compound & symmetry & system & functional & cell volume per atom [A^3/atom] & experiment \\
\hline
α-alane (AlH$_{3}$) & - & (10$\bar{1}$0) in-plane biaxial strain of +1% & DFT (LDA) & 7.8 & unstrained AlH3 (Pnnm): volume = 9.52 Å³/atom (293 K, diffraction) \\
Ti$_{2}$NbCN$_{2}$ & I4mm, #107 & - & DFT-PBEsol & 9.9 & - \\
rutile IrO$_{2}$ & - & at a pressure of 12 GPa & DFT-PBEsol & 10.2 & IrO2 (P42/mnm) at ambient pressure: volume = 10.68 Å³/atom (diffraction) \\
rock-salt BaSe & Fm-3m & - & PET-OMat-S (machine-learned potential) & 37.4 & volume = 35.94 Å³/atom (diffraction) \\